First-principles data

GeSi2N4 in R3m, at 8 GPa; HSE06@PBE; computed lowest direct bandgap 4.111 eV
hafnium zirconium vanadium nitride (Hf2Zr3VN6) in P3m1, No. 156; SCAN; volume per atom 11.2 Å^3/atom
nickel manganese antimonide (NiMnSb) in I-4m2, No. 119; PBEsol (remark: not the ground state); electronic DOS in a window of about ±0.4 eV centered on the Fermi energy 0.573 states/eV per atom; max. atomic spin moment ms 3.630 Bohr magnetons; vs observed: NiMnSb (F-43m): ordered moment = 3.85 μB (for Mn, XMCD sum rules)
palladium cobalt silicide (PdCoSi4) in P4/mmm, No. 123, +0.75% (001) biaxial strain; PET-OMAD-S (machine-learned potential); volume per atom 14.0 Å^3/atom